Computed values

GGA-PBEsol gives post-perovskite MgGeO3 [Cmcm] an atomic volume of 9 Å³/atom. Measurements on MgGeO3 (C2/c) find a volume of 10.88 Å³/atom (293 K, diffraction).

r²SCAN predicts that Bi3Ir4P4Sb [P1] has a hole conductivity effective mass (directional harmonic mean) of 0.400 m0, an ω_max(Γ) of the simulation cell of 458.4 cm^-1 and a formation energy referenced to the P21/c phases of IrSbP and IrBiP of 6.501 meV atom⁻¹.

GGA-PBEsol predicts that GeSiW2 [Pmmm] has a ν (Hill average) of 0.349, a polycrystalline longitudinal elastic wave velocity vl of 4.939 km/s, a polycrystalline transverse sound velocity of 2.381 km/s and a ΘD (elastic) of 324.4 K.

HISS predicts that Na6S2Se [I4/mmm] has a me* of 0.30 m0.